Calculated properties

With PW91, we obtain for a sheet of GaS (remark: without LO-TO splitting) a highest optical phonon frequency at Γ of 358 cm-1.
Calculations on rock-salt tin carbide with DFT (PBEsol) (remark: without LO-TO splitting) yield a highest optical phonon frequency at Γ of 261 cm-1.
With MACE-MPA-0+D3(BJ) (machine-learned potential), we obtain for Na2Ba6TaBiO12 (R-3) (remark: without LO-TO splitting) a highest optical phonon frequency at Γ of 656 cm-1.
Calculations on Fe2CoSi (P4/mmm) with DFT (PBE) (remark: without LO-TO splitting) yield a highest optical phonon frequency at Γ of 342 cm-1.
With DFT (PBE), we obtain for Y₂ScInN₄ (I4/mmm) (-1% biaxial strain in the (110) plane) (remark: without LO-TO splitting) a highest optical phonon frequency at Γ of 526 cm-1.
With PET-MAD-S 1.6 (machine-learned potential), we obtain for In2Ga3Sb5 (R3m) (remark: without LO-TO splitting) a highest optical phonon frequency at Γ of 215 cm-1.
Calculations on SrCaHf₂O₆ (Amm2) with SevenNet-0 (machine-learned potential) (remark: without LO-TO splitting) yield a highest optical phonon frequency at Γ of 696 cm-1.
Calculations on ScAlO₃ (scandium aluminate) (R3c) (-3.6% uniaxial strain along [0001], other dimensions held) with DFT (PBEsol) (remark: without LO-TO splitting) yield a highest optical phonon frequency at Γ of 741 cm-1.
In experiments on BaTiS3 (hexagonal room-temperature phase, P63cm), the highest zone-centre phonon is 385 cm⁻¹ (300 K, polarized Raman). Calculations on BaTiS₃ (barium titanium sulfide) (P3m1) with optB88-vdW (remark: without LO-TO splitting) yield a highest optical phonon frequency at Γ of 397 cm-1.
Calculations on RbPbBr₃ (rubidium lead tribromide) (Pm-3m) (on the lattice of RbCdBr3) with SevenNet-0 (machine-learned potential) (remark: without LO-TO splitting) yield a highest optical phonon frequency at Γ of 182 cm-1.
With SevenNet-l3i5 (machine-learned potential), we obtain for ordered In₀.₅Sc₀.₅N (P4/mmm) (remark: without LO-TO splitting) a highest optical phonon frequency at Γ of 472 cm-1.
With DFT (PBE), we obtain for ordered Sn₀.₅Si₀.₅O₂ (I-4m2) (remark: without LO-TO splitting) a highest optical phonon frequency at Γ of 807 cm-1.
With PET-OMat-S (machine-learned potential), we obtain for Li₃Ru₃PdO₈ (R-3m) (remark: without LO-TO splitting) a highest optical phonon frequency at Γ of 515 cm-1.
Calculations on In₃GaSe₃S (P3m1) (-1.5% biaxial strain in the (0001) plane) with PBE+D3(BJ) (remark: without LO-TO splitting) yield a highest optical phonon frequency at Γ of 282 cm-1.
Calculations on an ultrathin sheet of WSeTe (+3% biaxial strain in its plane) with DFT (r2SCAN) (remark: without LO-TO splitting) yield a highest optical phonon frequency at Γ of 272 cm-1.
With DFT (LDA), we obtain for CdI2-type tin(IV) selenide (at 1 GPa) (remark: without LO-TO splitting) a highest optical phonon frequency at Γ of 245 cm-1.
Calculations on cubic SrZrO3 (Pm-3m) with DFT (PBE) (remark: without LO-TO splitting) yield a highest optical phonon frequency at Γ of 538 cm-1.
Experiment gives CuInS2 (I-42d) a highest zone-centre phonon of 328 cm⁻¹ (infrared spectroscopy). With SevenNet-0 (machine-learned potential), we obtain for CuInS₂ (copper indium sulfide) (P6₃/mmc) (remark: without LO-TO splitting) a highest optical phonon frequency at Γ of 406 cm-1.
With DFT (PBEsol), we obtain for TiSiC₂ (P6₃mc) (remark: without LO-TO splitting) a highest optical phonon frequency at Γ of 799 cm-1.
With EAM (force field), we obtain for Cu₃Co₅ (Pmm2) (remark: without LO-TO splitting) a highest optical phonon frequency at Γ of 303 cm-1.
Calculations on MgSc₂C₂ (P-6m2) (-0.5% biaxial strain in the (0001) plane) with MACE-MPA-0 (machine-learned potential) (remark: without LO-TO splitting) yield a highest optical phonon frequency at Γ of 581 cm-1.
With DFT (PBE), we obtain for B2 NiAl (Pm-3m) (+2% uniaxial strain along [111]) (remark: without LO-TO splitting) a highest optical phonon frequency at Γ of 293 cm-1.
Calculations on ordered Cd₀.₅Zn₀.₅S (P3m1) with DFT (LDA) (remark: without LO-TO splitting) yield a highest optical phonon frequency at Γ of 336 cm-1.
Calculations on CaF2-type cobalt disilicide (at 6 GPa) with DFT (r2SCAN) (remark: without LO-TO splitting) yield a highest optical phonon frequency at Γ of 368 cm-1.